Computed values

## cubic CaTiO3 (space group Pm-3m)
PBEsol results
bulk modulus K: 189 GPa
observed: CaTiO3 (Pnma): bulk modulus = 180.6 GPa (X-ray diffraction in a diamond-anvil cell)

## In₄ThC₄ (space group I4/m, No. 87)
PET-OMat-S (machine-learned potential) results
bulk modulus K: 110 GPa

## Zr₄C₃N (space group Pm3̄m, No. 221)
MACE-MPA-0 (machine-learned potential) results
bulk modulus K: 269 GPa

## ordered Hg₀.₅Mg₀.₅S (space group P3m1, No. 156)
SevenNet-l3i5+D3(BJ) (machine-learned potential) results
bulk modulus K: 54 GPa

## BiTl₃Se₃ (space group R3m, No. 160)
SevenNet-l3i5 (machine-learned potential) results
bulk modulus K: 11 GPa

## Ba2Ti2N3F3 (space group Cm)
PET-MAD-S 1.6 (machine-learned potential) results
bulk modulus K: 79 GPa

## In3P2As (space group P3m1)
MACE-MPA-0 (machine-learned potential) results
bulk modulus K: 63 GPa

## MoTiS₄ (space group P6̄m2, No. 187)
GFN1-xTB (tight binding) results
remark: doubtful: it relaxed to a cell whose proportions differ from the given one's by over 8%
bulk modulus K: 54 GPa

## LiSbS₂ (space group R3̄m, No. 166)
PBEsol results
bulk modulus K: 49 GPa

## Al₂GaSbAs₂ (space group P3m1, No. 156)
PBE results
bulk modulus K: 57 GPa

## In5GaP5Sb (space group P3m1)
PBEsol results
bulk modulus K: 62 GPa

## ordered Mg₀.₅Zn₀.₅Te (space group P4̄m2, No. 115)
PBEsol results
bulk modulus K: 43 GPa